Calculated properties

Compound	Symmetry	Case	Theory	Remark	Result	expt.
Mn3N2	I4/mmm, #139	+1.5% uniaxial strain along [001]	r²SCAN	not the ground state	magnetic moment 1.80 μB/atom	-
AgMnO2	P-1, #2	-	PBEsol	-	magnetic moment 0.00 μB/atom	-
TaNbSe5	Pm, #6	-	LAK	doubtful: it includes the strain energy of another functional's geometry	enthalpy of formation -0.40 eV/atom	-
Nb4InAlC2	P-6m2, #187	on the lattice of V4InAlC2	r²SCAN	-	average nearest-neighbour interatomic distance 2.248 Å; average nearest-neighbor distance at the 3-coordinate Nb site 2.093 Å	-
WMoPt2	Cmmm	-	BEEF-vdW	-	density of states within about 0.2 eV of the Fermi energy 0.862 states/eV per atom; Fermi velocity averaged over the Fermi surface 3.706 10⁵ m/s; G_VRH 140.4 GPa; VRH-averaged elastic modulus E 358.9 GPa; νH 0.279; polycrystalline longitudinal sound velocity 5.070 km s⁻¹	-
C6H6S6	P21/c, #14	+0.8% uniaxial strain along [010]	r2SCAN+D4	doubtful	directionally averaged hole effective mass (harmonic mean) 3.526 m_e	-
Na3SeO4F	I4/mcm, #140	-	PBEsol	-	theoretical energy band gap 3.58 eV	-
MgHg4S2Se3	R3m, #160	-0.75% biaxial strain in the (0001) plane	r²SCAN	-	E_strain 0.866 meV atom⁻¹; half-trace of the in-plane stress tensor (compression negative) -0.637 GPa	-
HgSiSe	P3m1, #156	-	PBEsol	-	C13 39.19 GPa; C33 57.93 GPa; C44 15.29 GPa; νH 0.363; polycrystalline longitudinal sound velocity 2.859 km s⁻¹; S-wave velocity of the polycrystalline material 1.324 km s⁻¹	-
LuTiTaO6	P-31c, #163	-	HSE06	-	theoretical minimum direct band gap 5.080 eV	-
monoclinic NbTe2	C2/m	-1.5% biaxial strain in the (100) plane	LAK	-	theoretical energy band gap 0.00 eV	unstrained NbTe2 (C2/m): band gap 0 eV (a metal, no gap)
C13H17I2N5O2Pt	P-1, #2	-	BEEF-vdW	doubtful	directionally averaged hole effective mass (harmonic mean) 4.069 m_e	-
ZrAuSn	P63mc	-	r²SCAN	-	ΔE (vs. Pnma phase) 0.83 meV atom⁻¹	-
TaPdTe4	Cm, #8	-	rev-vdW-DF2	-	enthalpy of formation -0.28 eV/atom	-
C14H20AgF12N2O2	P2/c	-	r2SCAN+D3(BJ)	-	mean atomic volume 9.6 Å³/atom	-
Co2FeSi	Fm-3m	-	BEEF-vdW	-	theoretical energy band gap 0.00 eV	-
TlFeMo2O8	P-3m1, #164	-	r²SCAN	-	largest on-site spin moment 4.180 μ_B	-
Zn3N2	P63/mmc, #194	-	LDA	-	C44 65.41 GPa; νH 0.328; polycrystalline longitudinal sound velocity 6.209 km s⁻¹; S-wave velocity of the polycrystalline material 3.145 km s⁻¹; ΘD (elastic) 469.4 K	-
ReTe2	P-6m2	-	rev-vdW-DF2	without LO-TO splitting	ω_max(Γ) 218 1/cm	-
KGaBr6	P1, #1	-	r²SCAN	-	bulk elastic modulus 7 GPa	-
C8H10N2O6	P1, #1	at 4.5 GPa	rVV10	-	theoretical minimum direct band gap 2.059 eV	-
fcc Ag	-	+0.75% biaxial strain in the (111) plane	SCC-DFTB (tight binding)	-	density of states within about 0.2 eV of the Fermi energy 0.339 states/eV per atom; Fermi velocity averaged over the Fermi surface 11.65 10⁵ m/s; E_strain 0.834 meV atom⁻¹; half-trace of the in-plane stress tensor (compression negative) 0.958 GPa	-
Ni3Sn-type Ti3In	-	-1% biaxial strain in the (0001) plane	r²SCAN	-	lattice strain perpendicular to the (0001) planes 0.578 %	-
C4H6Cl10Ge4	P-1	-0.5% uniaxial strain along [010]	r2SCAN+D3(BJ)-ATM	-	E_strain 0.010 meV atom⁻¹; axial stress under uniaxial loading (tensile positive) -0.044 GPa	-
La2Co2NiPt	Pmma	Pmma order with 100% unlike pairs	PBEsol	-	mean atomic volume 19.2 Å³/atom	-
YCu2GeP	I4mm, #107	-	HSE06	-	min. optical phonon freq. at Γ (imag. as negative) -59.22 1/cm	-
Zr2Si	I4/mmm	-	LDA	-	density of states within about 0.2 eV of the Fermi energy 0.591 states/eV per atom	-
SrTaSb2	R-3m, #166	-	rVV10	-	density of states within about 0.2 eV of the Fermi energy 0.725 states/eV per atom; Fermi velocity averaged over the Fermi surface 3.242 10⁵ m/s	-
Rb2SBr4	I4/mmm, #139	-	rSCAN	doubtful	directionally averaged hole effective mass (harmonic mean) 7.357 m_e	-
SnWO5	C2, #5	+3% uniaxial strain along [010]	r²SCAN	-	mean atomic volume 12.1 Å³/atom	-
V5NiSi2	P-4m2	-	r²SCAN	-	enthalpy of formation -0.47 eV/atom	-
Cd3Hg2ZnSe6	P3m1, #156	-	PBEsol	-	enthalpy of formation -0.45 eV/atom	-